When Te3Se (C2/m) is calculated with r²SCAN+rVV10, the atomic volume is 29.6 Å^3/atom.
When TlBaNbO4 (P212121) is calculated with r2SCAN, the atomic volume is 19.1 Å^3/atom.
We ran r²SCAN+rVV10 on Al4AsP3 (Amm2) and found that its atomic volume is 21.0 Å^3/atom.
When nickel tellurite (No. 148) is calculated with r²SCAN+U, the atomic volume is 15.2 Å^3/atom.
When Cu2Ga4Te7 (C2) is calculated with r²SCAN+rVV10, the atomic volume is 28.5 Å^3/atom.
We ran r²SCAN+rVV10 on Cu1 La2 Sb1 Se5 (No. 62) and found that its atomic volume is 25.0 Å^3/atom.
We ran SCAN on NaRuO2 (sodium ruthenium oxide) (No. 12) and found that its atomic volume is 10.7 Å^3/atom. Experiment gives NaRuO2 (R-3m) a volume of 10.84 Å³/atom (diffraction).
We ran r2SCAN on Cs1 P2 Sc1 Se6 (No. 149) and found that its atomic volume is 34.1 Å^3/atom.
When ZrTi3B8 (P6/mmm) is calculated with r2SCAN, the atomic volume is 8.9 Å^3/atom.
When NaCu3Hf2O6 (sodium copper hafnium oxide) (No. 193) is calculated with r²SCAN+U, the atomic volume is 13.6 Å^3/atom.
We ran r2SCAN on InGa2SnO6 (indium gallium tin oxide) (No. 58) and found that its atomic volume is 11.9 Å^3/atom.
We ran r2SCAN on Al1 C2 Cs1 N4 (No. 91) and found that its atomic volume is 18.4 Å^3/atom.
We ran r2SCAN on K3Na2LiP18 (potassium sodium lithium phosphide) (No. 1) and found that its atomic volume is 25.7 Å^3/atom.
We ran r2SCAN on MgHfTaN3 (P-6m2) and found that its atomic volume is 10.9 Å^3/atom.
When lead fluorosilicate (No. 132) is calculated with r²SCAN+rVV10, the atomic volume is 12.8 Å^3/atom.
We ran r2SCAN on intermetallic FeIr (No. 221) and found that its atomic volume is 13.4 Å^3/atom.
When sodium cuprate(III) (No. 63) is calculated with r²SCAN+U, the atomic volume is 11.4 Å^3/atom. As measured, NaCuO2 (C2/m) has a volume of 11.45 Å³/atom (diffraction).
We ran r²SCAN+U on Hf8 Li16 Mo7 O48 W1 (No. 1) and found that its atomic volume is 10.6 Å^3/atom.
When Ti(TeO3)2 (P21/c) is calculated with r²SCAN+rVV10, the atomic volume is 16.3 Å^3/atom.
We ran HSE06 on GaAl3O6 (gallium aluminum oxide) (No. 33) and found that its atomic volume is 9.2 Å^3/atom.
We ran r²SCAN+rVV10 on PbSnTeSe (P4/nmm) and found that its atomic volume is 30.4 Å^3/atom.
We ran r2SCAN on Zr3S4 (Amm2) (no spin) and found that its atomic volume is 20.0 Å^3/atom.
When MgSc2O4 (magnesium scandium oxide) (No. 227) is calculated with r2SCAN, the atomic volume is 11.9 Å^3/atom.
When Ga1 La1 O6 Pb1 Ti1 (No. 146) is calculated with r²SCANh, the atomic volume is 11.9 Å^3/atom.